At the LDA level, Mo1 Pt1 S4 [P-6m2, hexagonal] (remark: doubtful: it includes the strain energy of another functional's geometry) shows a heat of formation of -0.47 eV/atom.
According to PBEsol, a freestanding sheet of Ga1 Te1 has an electron band mass of 0.27 m₀.
At the PBEsol level, PbTiO2Se [Pmm2] shows a volumetric mass density of 6.951 g/cm3, an average nearest-neighbor distance ⟨dNN⟩ of 2.151 Å, a lattice constant a of 3.696 Å, a unit-cell parameter b of 5.048 Å, a c-axis length of 4.687 Å and a mean distance d_avg of the 2 nearest atoms from the Se site of 2.569 Å.
At the HSE03 level, Ca1 Hf2 O6 Sr1 [Fm-3m, cubic] (lattice fixed to that of SrCaTi2O6) shows a theoretical energy band gap of 5.29 eV.
At the PBE level, Si4 Ta1 Zr1 [F222, orthorhombic] shows an average volume per atom of 15.6 Å3/atom.
At the non-SCC DFTB (tight binding) level, β-tridymite SiO2 [P63/mmc] (-2% uniaxial strain along [1-100]) shows an elastic strain energy of 3.136 meV atom⁻¹ and a σ_uniaxial (tensile > 0) of -3.058 GPa.
According to PBE+U, Bi1 Cr2 In1 O6 [R3, rhombohedral] has a lattice constant a of 5.469 Å and a c-axis length of 13.95 Å.
At the HSE06@PBE level, Cd2 Mg2 Se1 Te3 [Fmm2, orthorhombic] shows a theoretical min. direct gap of 2.172 eV.
At the rev-vdW-DF2 level, H2 O4 Se1 [P212121, orthorhombic] (+0.5% uniaxial deformation along [010]) shows a theoretical energy band gap of 3.21 eV.
According to PBE+D3(BJ), Au1 Br2 Cu1 [P-4m2, tetragonal] has a volumetric mass density of 7.559 g/cm3, an average nearest-neighbor distance ⟨dNN⟩ of 2.700 Å, a lattice constant a of 3.851 Å, a c-axis length of 6.227 Å and a mean distance d_avg of the 8 nearest atoms from the Au site of 2.711 Å.
According to PBE, Au2 O4 Sn1 Zn1 [P-3m1, trigonal] has an average volume per atom of 14.8 Å3/atom.
According to LDA, wurtzite BeTe has a theoretical energy band gap of 2.19 eV. When BeTe (zincblende, F-43m) is measured, the band gap is 2.7 eV.
According to GW (G0W0@PBE), B1 LiCl (+1% (001) biaxial strain) has a theoretical energy band gap of 9.03 eV. Measurements on unstrained LiCl (Fm-3m) find a band gap of 9.4 eV.
According to r2SCAN, C4 Hf1 Mo2 Ti1 [C2/m, monoclinic] (-3% uniaxial deformation along [010]) has an electronic density of states near the Fermi level (within about 0.2 eV) of 0.257 states/eV per atom, an elastic strain energy of 16.16 meV atom⁻¹ and a σ_uniaxial (tensile > 0) of -16.47 GPa.
At the PW91 level, a freestanding sheet of Se2 Ti1 (remark: without LO-TO splitting) shows a maximum zone-center phonon frequency (no LO-TO splitting) of 284 cm-1.
According to PBEsol, a sheet of MoSe2 (-3% biaxial strain in its plane) has an elastic strain energy of 27.52 meV atom⁻¹ and a mean in-plane stress (σxx + σyy)/2 (negative in compression) of -4.904 N/m.
At the PBEsol level, Mo1 N2 O2 Ti1 [C2/m, monoclinic] (+0.5% (010) biaxial strain) shows an electron band mass of 0.86 m₀.
At the PBE level, ZnCo2S4 [Fd-3m] (+3% uniaxial strain along [001]) shows a theoretical min. direct gap of 0.691 eV.
At the PBEsol level, Ca3 Mn1 O4 [C2/m, monoclinic] (+1% (010) biaxial strain) shows a lattice constant a of 11.04 Å, a unit-cell parameter b of 3.298 Å, a c-axis length of 5.799 Å, a volumetric mass density of 3.818 g/cm3, an average nearest-neighbor distance ⟨dNN⟩ of 2.314 Å and a shortest bond length from O to its first coordination sphere of 2.281 Å.
According to PBE, Lu1 N1 O2 Zr1 [Pmma, orthorhombic] has an electron band mass of 0.30 m₀.
At the r2SCAN level, In1 S1 [P63mc, hexagonal] shows a volumetric mass density of 4.410 g/cm3, an average nearest-neighbor distance ⟨dNN⟩ of 2.639 Å, a lattice constant a of 3.945 Å, a c-axis length of 8.207 Å and a shortest interatomic distance involving In of 2.639 Å. In experiments on In1 S1 (Pnnm), the density is 5.18 g/cm³.
According to LDA, Ag1 Cu5 Sn2 [Pm, monoclinic] (+1.6% uniaxial deformation along [001]) has a lattice constant a of 4.779 Å, a unit-cell parameter b of 4.269 Å, a c-axis length of 5.567 Å, a volumetric mass density of 9.695 g/cm3, an average nearest-neighbor distance ⟨dNN⟩ of 2.605 Å and a shortest bond length from Sn to its first coordination sphere of 2.690 Å.
At the MACE-MPA-0 (machine-learned potential) level, Co8 Nb1 Ta1 Ti2 [R3m, rhombohedral] (+1.5% uniaxial deformation along [11-20]) shows an elastic strain energy of 1.760 meV atom⁻¹ and a σ_uniaxial (tensile > 0) of 2.985 GPa.
According to LDA, GeBi2Se2Te2 [R3m] (remark: doubtful: the gap is so narrow that the bands may be inverted) has an electron band mass of 0.11 m₀.